First-principles data

| Crystal | Symmetry | Functional | Remark | Volume [Å³/atom] | measured |
|---|---|---|---|---|---|
| MoAl2 | Cmcm | r2SCAN | - | 15 | - |
| PtPd3 | I4/mmm | r2SCAN | - | 15 | - |
| half-Heusler TiRhSb | F-43m | r2SCAN+D3(BJ)-ATM | - | 19 | - |
| Sr4Al2Ge2AsP | Pm | MACE-MPA-0 (machine-learned potential) | - | 29 | - |
| TiSe3 | P21/m | r2SCAN+D3(BJ) | - | 22 | - |
| InGa2B2N5 | P1 | PBEsol | doubtful: it relaxed to a cell whose proportions differ from the given one's by over 8% | 9 | - |
| Hf2TaSe6 | R-3 | r2SCAN+rVV10 | - | 24 | - |
| NiCl2 | P63mc | LDA | - | 18 | NiCl2 (R-3m): volume = 20.31 Å³/atom (diffraction) |